Computed values

Bi2SbGaTe6 (Cm, No. 8) by rev-vdW-DF2 -> lattice parameter along the a axis 20.50 angstrom, b 4.287 angstrom, lattice constant c 7.489 angstrom, crystal density 7.014 g cm⁻³, average nearest-neighbor distance 2.960 angstrom, conventional-cell β 98.36 degrees
Al5InN6 (Cm, No. 8), substitutional Pb on the Al site (site 4 of 5), substitution level 1/10 by DFT-PBEsol -> lattice parameter along the a axis 16.85 angstrom, b 3.212 angstrom, lattice constant c 5.239 angstrom, mean dopant-site bond length (CN = 4) 2.262 angstrom, relative change in volume per atom 5.357 %
Te-I by DFT-PBEsol -> lattice parameter along the a axis 4.315 angstrom, lattice constant c 5.961 angstrom [experiment: a = 4.457, c = 5.927 Å (trigonal (A8))]
Al2PtRu (Fm-3m, No. 225), substitutional Au on the Pt site, substitution level 1/8 by DFT (r2SCAN) -> lattice parameter along the a axis 6.022 angstrom, mean dopant-site bond length (CN = 8) 2.643 angstrom, relative change in volume per atom 0.752 %
Pt2Mo-type Ni2V by DFT (LDA) -> lattice parameter along the a axis 2.462 angstrom, b 3.496 angstrom, lattice constant c 7.420 angstrom [experiment: a = 2.559, b = 3.549, c = 7.641 Å (diffraction, on the paper's own axes)]
NiPt2Fe (P4/mmm, No. 123), substitutional Mn on the Fe site, 12.5% Mn doping by DFT-PBE -> lattice parameter along the a axis 3.867 angstrom, lattice constant c 3.688 angstrom, mean dopant-site bond length (CN = 12) 2.710 angstrom, relative change in volume per atom 0.289 %
ordered Zr0.5Ti0.5S2 (P-3m1, No. 164) by PBE+D3(BJ) -> lattice parameter along the a axis 3.510 angstrom, lattice constant c 11.24 angstrom
BiLi3 (P6_3/mmc, No. 194) by DFT-PBE -> lattice parameter along the a axis 4.800 angstrom, lattice constant c 8.526 angstrom, crystal density 4.487 g cm⁻³, average nearest-neighbor distance 2.769 angstrom, shortest interatomic contact 2.767 angstrom [experiment: BiLi3 (Fm-3m): density 5.03 g/cm³ (X-ray density)]
AgCuIn4 (I422) by DFT-PBEsol -> lattice parameter along the a axis 6.773 angstrom, lattice constant c 5.347 angstrom, crystal density 8.540 g cm⁻³, average nearest-neighbor distance 2.812 angstrom, shortest interatomic contact 2.673 angstrom
VS (Pnma) by DFT-PBEsol -> lattice parameter along the a axis 5.771 angstrom, b 3.152 angstrom, lattice constant c 5.722 angstrom, crystal density 5.297 g cm⁻³, average nearest-neighbor distance 2.305 angstrom, shortest interatomic contact 2.305 angstrom [experiment: a = 5.854, b = 3.31, c = 5.825 Å (diffraction, on the paper's own axes); VS (phase not stated): density 4.89 g/cm³]
YScN2 (P4/mmm) by DFT-PBE -> lattice parameter along the a axis 3.349 angstrom, lattice constant c 4.722 angstrom, crystal density 5.076 g cm⁻³, average nearest-neighbor distance 2.361 angstrom, average nearest-neighbor distance around Sc (CN = 6) 2.366 angstrom
HfZr2TaS8, Sc substituting for Zr (site 1 of 2) in a sheet, 1 in 4 by DFT-PBEsol -> lattice parameter along the a axis 6.163 angstrom, b 7.099 angstrom, separation of the outermost nuclei along the surface normal 2.953 angstrom, mean dopant-site bond length (CN = 6) 2.551 angstrom, ΔA_atom/A_atom 1.010 %
GeSi2N4 (Pm, No. 6), substitutional Ga on the Ge site (site 1 of 2), substitution level 1/4 by DFT-PBEsol -> lattice parameter along the a axis 7.778 angstrom, b 2.968 angstrom, lattice constant c 7.783 angstrom, mean dopant-site bond length (CN = 4) 1.868 angstrom, relative change in volume per atom 0.873 %
LiCoAs (P4/nmm) by DFT-PBEsol -> lattice parameter along the a axis 3.691 angstrom, lattice constant c 6.068 angstrom, crystal density 5.656 g cm⁻³, average nearest-neighbor distance 2.431 angstrom, shortest interatomic contact 2.318 angstrom
V (Im-3m, No. 229) by DFT (r2SCAN) -> lattice parameter along the a axis 2.985 angstrom [experiment: a = 3.039 Å (bcc)]
AlSc5N6 (P2/m, No. 10) by DFT (r2SCAN) -> lattice parameter along the a axis 5.450 angstrom, b 3.140 angstrom, lattice constant c 7.690 angstrom, crystal density 4.237 g cm⁻³, average nearest-neighbor distance 2.197 angstrom, conventional-cell β 90.25 degrees